DFT results

Crystal, Symmetry, System, Theory, Remark, Result, observed
PbSnSSe, "Pmm2, no. 25", [001] axis strained uniaxially by -4.5%, GGA-PBEsol, -, computed Eg 0.00 eV, -
scandium aluminate (ScAlO₃), "R3c, no. 161", -, AM05, -, conduction-band effective mass 3.34 m_0, -
PbCd4S5, C2/m, -, SevenNet-l3i5 (machine-learned potential), -, ΔEf -0.51 eV/atom, -
AlP3N4, Imm2, -, DFT-LDA, doubtful: it includes the strain energy of another functional's geometry, ΔEf -0.20 eV/atom, -
Zn₂NBr, -, "ultrathin sheet, +2% in-plane biaxial strain", GGA-PBE, doubtful, CBM depth below vacuum 3.83 eV, -
HgZnSSe, "P3m1, no. 156", -, r²SCAN, doubtful: it includes the strain energy of another functional's geometry, ΔEf -0.56 eV/atom, -
MgPdTe₄, "P2₁/c, no. 14", -, GGA-PBEsol, -, density 6.733 g/cm3; average distance from each atom to its closest neighbor 2.732 Å; a 6.718 Å; lattice parameter b 6.823 Å; lattice constant c 6.899 Å; conventional unit cell angle β 90.66 °, -
antifluorite lithium sulfide, -, -, HSE06@PBE, -, computed smallest valence-to-conduction band gap at the same k-point 5.238 eV, -
NaLiB2F8, Amm2, +0.5% biaxial strain in the (010) plane, GGA-PBEsol, -, a 6.622 Å; lattice parameter b 6.505 Å; lattice constant c 6.369 Å; density 2.464 g/cm3; average distance from each atom to its closest neighbor 1.534 Å; shortest B–X distance (X in the first shell) 1.401 Å, -
rocksalt lithium chloride, "Fm3̄m, no. 225", [111] axis strained uniaxially by +2%, r²SCAN, doubtful; without LO-TO splitting, highest Γ-point phonon frequency 203 cm-1, "LiCl (Fm-3m): highest zone-centre phonon = 201 cm⁻¹ (film, far-infrared transmission)"
Ga₂AlAs₃, "Imm2, no. 44", -, AM05, -, computed smallest valence-to-conduction band gap at the same k-point 0.916 eV, -
3C-silicon carbide, "F4̄3m, no. 216", -0.5% equibiaxial strain in (001), GGA-PBE, -, density 3.192 g/cm3; average distance from each atom to its closest neighbor 1.892 Å; shortest C–X distance (X in the first shell) 1.892 Å; first-shell C bond distance (max.) 1.892 Å; (001) out-of-plane strain 0.329 %, "unstrained SiC (β, cubic, F-43m): density = 3.21 g/cm³ (theoretical)"